Calculated properties

Formula & Symmetry & Case & Theory & Remark & Result & experiment \\
\hline
trigonal ZrTi$_2$CN$_2$ & P3m1 & ε = +2% along [1-100], all other strain components zero & r2SCAN & - & density of states within about 0.2 eV of the Fermi level 0.379 states/eV per atom; energy relative to the unstrained cell 6.223 meV/atom; uniaxial stress, positive in tension 9.450 GPa & - \\
monoclinic VCd$_2$AsO$_7$ & C2/m & - & LDA & doubtful: the k-points may have missed a band edge, or a crossing of bands & hole mass (harmonic mean over directions) 1.819 m_e & - \\
trigonal Cr$_3$AgYO$_8$ & P3m1 & - & r2SCAN & - & calculated gap between filled and empty bands at the mesh's k-points, which can be wider than the band gap (0 if under 0.1 eV) 0.00 eV & - \\
Ga3AlSbAs3 & Cm & - & PET-OMAD-S (machine-learned potential) & - & volume 24.1 Å³/atom & - \\
rhombohedral AgAl & R-3m & - & MS2 & - & density of states within about 0.2 eV of the Fermi level 0.353 states/eV per atom & - \\
wurtzite CdTe & - & +1% isotropic strain within the (11-20) plane & PBE0 & - & calculated smallest direct gap 2.042 eV & CdTe (P63mc): band gap = 1.47 eV (film, UV-Vis absorption) \\
rhombohedral SnSb$_2$Te$_4$ & R-3m & uniaxial [11-20] strain of -1.2% & rev-vdW-DF2 & - & lattice constant c 41.73 Å; density 6.369 g/cm³; mean distance to the nearest neighbour 3.076 Å; shortest distance from Te to its first shell of neighbours 3.021 Å; longest distance from Te to its first shell of neighbours 3.199 Å; mean transverse strain 0.363 % & unstrained SnSb2Te4 (R-3m): a = 4.296, c = 41.542 Å (powder X-ray diffraction at room temperature); unstrained SnSb2Te4 (trigonal, R-3m): density = 6.493 g/cm³ (calculated from lattice parameters) \\
rhombohedral Al$_2$BiLaO$_6$ & R32 & 7.5 GPa & PBEsol & - & hole mass (harmonic mean over directions) 1.607 m_e & - \\
monoclinic ordered Mg$_{0.25}$Zn$_{0.75}$S & Pm & - & HSE06@PBE & - & calculated band gap 3.59 eV & Mg0.25Zn0.75S (alloy, P63mc): band gap = 3.95 eV (film, 300 K, optical transmission) \\
monoclinic Ni$_2$PtZrSi$_4$ & Pm & - & MACE-MPA-0 (machine-learned potential) & doubtful: it relaxed to a cell whose proportions differ from the given one's by over 8% & volume 14.4 Å³/atom & - \\
tetragonal PbCsBr$_2$I & P4/mmm & uniaxial [110] strain of -0.8% & PBEsol & without LO-TO splitting & highest zone-center phonon 91 cm-1 & - \\
tetragonal Al$_5$N$_4$As & I-4 & - & PET-MAD-S 1.6+D3(BJ) (machine-learned potential) & - & formation energy -1.22 eV/atom & - \\
cubic TiAlSnLaO$_6$ & F-43m & - & PBE & - & electron effective mass 1.50 m_e & - \\
TiF2Br2 & Cmmm & -1% biaxial strain in the (010) plane & LDA & - & calculated band gap 0.22 eV & - \\
hexagonal CuCaP & P6$_3$/mmc & - & PET-OMAD-S (machine-learned potential) & - & formation energy -0.90 eV/atom & - \\
trigonal ordered GaTe$_{0.25}$Se$_{0.75}$ & P3m1 & -2% isotropic strain within the (0001) plane & PET-MAD-S 1.6+D3(BJ) (machine-learned potential) & - & energy relative to the unstrained cell 7.405 meV/atom; mean in-plane stress, positive in tension -2.380 GPa & - \\
tetragonal ScH$_2$F & P4/mmm & - & SevenNet-0 (machine-learned potential) & - & formation energy -1.40 eV/atom & - \\
α-PbO2-type TiO$_2$ & - & uniaxial [010] strain of -2% & PBE & - & hole mass (harmonic mean over directions) 1.901 m_e; energy relative to the unstrained cell 2.829 meV/atom; uniaxial stress, positive in tension -4.102 GPa & unstrained TiO2 (anatase, I41/amd): hole mass = 0.8 m_e \\
NiClI & - & freestanding sheet & HSE06 & - & magnetic moment 0.67 μB/atom & - \\
orthorhombic Cu$_2$Pt$_2$RhCo & Pmm2 & - & PBE & - & magnetic moment 0.50 μB/atom & - \\
BiSbSeTe$_2$ & - & freestanding sheet & PBE & - & formation energy -0.24 eV/atom & - \\
orthorhombic CrLuO$_3$ & Pnma & 3 GPa & PBEsol & not the ground state & largest spin moment on one atom 2.296 μB & CrLuO3 (orthorhombic perovskite, Pnma) at ambient pressure: ordered moment = 2.5 μB (for Cr, neutron diffraction) \\
CsCl-type CsI & Pm-3m & at 4.5 GPa & LDA & - & calculated band gap 4.44 eV & CsI (Pm-3m) at ambient pressure: band gap = 6.2 eV \\
tetragonal RuHfSn$_2$O$_6$ & P4/mmm & - & MACE-MPA-0 (machine-learned potential) & without LO-TO splitting & highest zone-center phonon 701 cm-1 & - \\